DFT results

Zn5S3Te2 (C2); Stillinger-Weber (force field); average volume per atom: 23 Å³ per atom
KLiZnS2 (I-4m2); hybrid DFT (HSE06); average volume per atom: 21 Å³ per atom
C40 CrSi2 (P6_222); SevenNet-l3i5 (machine-learned potential); average volume per atom: 12 Å³ per atom [expt.: volume 12.02 Å³/atom (diffraction)]
NaLiCd3O4 (Cm); hybrid DFT (HSE06); average volume per atom: 14 Å³ per atom
ZrNi2Zn3 (P6/mmm); N12; average volume per atom: 14 Å³ per atom
delta-Pd2Al3, at 4.5 GPa; DFT (PBEsol); average volume per atom: 15 Å³ per atom
Al3Rh3NiPd2Zn3 (Imm2); hybrid DFT (HSE06); average volume per atom: 13 Å³ per atom
Hg3As2BrCl (P1); HSE06+D3; average volume per atom: 30 Å³ per atom
ZrMn2O6 (P-31m), at 2.5 GPa; r²SCAN+rVV10 (remark: not the ground state); average volume per atom: 10 Å³ per atom
SrSn2Te3 (P-3m1); B3PW91; average volume per atom: 35 Å³ per atom
Nb3V3C5N (P4/mmm); hybrid DFT (HSE06); average volume per atom: 10 Å³ per atom
InBN2 (P-4m2); MS2; average volume per atom: 10 Å³ per atom
Pt3Au2Cu (P-3m1); DFT (r2SCAN); average volume per atom: 15 Å³ per atom
Be4SeTe3 (P-4m2), at 4 GPa; DFT (PBEsol); average volume per atom: 20 Å³ per atom
Zn8S6SeTe (R3m); DFT (PBEsol); average volume per atom: 21 Å³ per atom
B2PAs (Pmc2_1), +2.4% biaxial strain in the (001) plane; PET-OMat-S (machine-learned potential); average volume per atom: 13 Å³ per atom